First-principles data

Within DFT (LDA), HfSiC2 (Pm) is found to have a ΔEf of -0.17 eV/atom. Within DFT (r2SCAN), Ti2W (#65) is found to have a mean density of states in a window of roughly ±0.2 eV centred on EF of 1.501 states/eV per atom. Within SevenNet-0 (machine-learned potential), MnNiP (#189) (-3.6% biaxial (0001) strain at constant perpendicular cell length) is found to have an E_strain of 42.45 meV per atom and an average of the two in-plane principal stresses (tension taken as positive) of -18.26 GPa. Within PET-OMAD-S (machine-learned potential), matlockite (PbFCl) (-4.5% [001] uniaxial strain, lateral dimensions fixed) is found to have an E_strain of 9.817 meV per atom and a uniaxial stress (tension positive) of -3.776 GPa. YNbN2S (P-6m2) was studied in DFT (PBE), where its calculated direct gap Eg,dir equals 0.444 eV. hexagonal La2O2S (P-3m1) (-0.75% biaxial strain in the (0001) plane) was studied in DFT (PBE), where its volume per atom equals 19.7 Å^3/atom. Measurements on unstrained La2O2S (P-3m1) find a volume of 19.70 Å³/atom (diffraction). Within HSE06@PBE, BaPbZr2O6 (#123) (-0.5% (001) biaxial strain) is found to have a calculated direct gap Eg,dir of 4.898 eV. rutile VO2 (#136) (+2.4% (001) biaxial strain) was studied in WC, where its magnetic moment per atom equals 0.33 μ_B/atom. Within DFT (PBE), Ti2GeSi (#123) (at a pressure of 8 GPa) is found to have a volume per atom of 14.4 Å^3/atom. TaW2MoS8 (#187) was studied in DFT (LDA), where its calculated energy gap equals 0.00 eV. zinc-blende AlAs (#216) (shear strain of +6.75% between the [110] and [001] directions) was studied in DFT (PBE), where its E_strain equals 17.38 meV per atom and its σ_shear equals 3.492 GPa. LiInO2 (#141) (-2.4% (001) biaxial strain) was studied in HSE06@PBE, where its calculated direct gap Eg,dir equals 4.132 eV. 1T-NiTe2 (P-3m1) (-1% uniaxial strain along [0001]) was studied in DFT (LDA), where its wavenumber of the lowest-lying optical phonon at the Brillouin zone centre (negative if imaginary) equals 87.93 cm^-1. Within DFT (PBEsol), WO3 (#74) is found to have a ΔEf of -2.19 eV/atom. Experiment gives WO3 (monoclinic, P21/c) a formation enthalpy of -842.7 kJ/mol (298 K). Within HSE06@PBE, a sheet of Ba3ICl5 (remark: doubtful) is found to have a VBM depth below vacuum of 7.81 eV. LaHg2 (P6/mmm) (-3% biaxial strain in the (0001) plane) was studied in DFT (PBEsol), where its volume per atom equals 24.9 Å^3/atom. Experimentally, unstrained LaHg2 (P6/mmm) has a volume of 25.83 Å³/atom (diffraction). Within SCAN, Pb5C4Ge (#160) is found to have a mean density of states in a window of roughly ±0.2 eV centred on EF of 0.175 states/eV per atom. Within DFT (PBEsol), cubic BSb is found to have a Hill shear modulus of 84.83 GPa, an isotropic Young's modulus in the Voigt–Reuss–Hill (VRH) scheme of 198.0 GPa, a C11 of 185.1 GPa, a C12 of 55.98 GPa and a C44 of 101.8 GPa. ZrSiTe (P4/nmm) (-2% uniaxial strain along [110]) was studied in PBE+D3(BJ), where its ⟨ε⊥⟩ equals 0.657 %. Within DFT (LDA), a sheet of WTe2 (-1.5% biaxial strain in its plane) (remark: doubtful) is found to have an electron band mass of 0.48 mₑ. A sheet of GeSb2Te4 was studied in HSE06@PBE (remark: doubtful), where its E_vac − E_CBM equals 3.87 eV. Within optB88-vdW, NbPO5 (#9) (in the NbSbO5 lattice) (remark: doubtful) is found to have a hole effective mass mh* harmonically averaged over directions of 2.408 mₑ. Within MS2, Ga2AlPAs2 (#8) is found to have a calculated direct gap Eg,dir of 1.831 eV. K2CoTiO4 (#25) was studied in PET-OMat-S (machine-learned potential), where its volume per atom equals 13.2 Å^3/atom. AgCuHgI4 (#16) was studied in MACE-MPA-0 (machine-learned potential), where its ΔEf equals -0.41 eV/atom. Al3B3N4P2 (#156) was studied in rev-vdW-DF2, where its cell length a equals 2.944 Å, its cell parameter along the c axis equals 21.28 Å, its crystallographic density Dx equals 2.405 g/cm³ and its mean nearest-neighbour (NN) spacing equals 1.815 Å. Within DFT (PBE), InGa4AlN6 (#8) is found to have a wavenumber of the lowest-lying optical phonon at the Brillouin zone centre (negative if imaginary) of 128.9 cm^-1, an average ε∞ of 6.088 and an orientationally averaged refractive index in the long-wavelength limit of 2.467. Within DFT (PBEsol), In2AsBi (P-4m2) is found to have a ΔEf of 0.05 eV/atom. GeBiInTe4 (#119) was studied in DFT (PBEsol) (remark: without LO-TO splitting), where its highest optical phonon frequency at Γ equals 121 cm^-1. hexagonal WC (#187) was studied in DFT (r2SCAN), where its wavenumber of the lowest-lying optical phonon at the Brillouin zone centre (negative if imaginary) equals 568.4 cm^-1. FeCoB2 (Pmn21) (+3% uniaxial strain along [010]) was studied in DFT (PBEsol), where its d_max from Fe to its first coordination shell equals 2.151 Å and its ⟨ε⊥⟩ equals -0.970 %. Within r2SCAN+D3(BJ), ScNbSe2Te2 (#187) is found to have a crystallographic density Dx of 5.893 g/cm³, a mean nearest-neighbour (NN) spacing of 2.740 Å, a cell length a of 3.794 Å, a cell parameter along the c axis of 12.46 Å and an average nearest-neighbor distance at the 6-coordinate Sc site of 2.665 Å.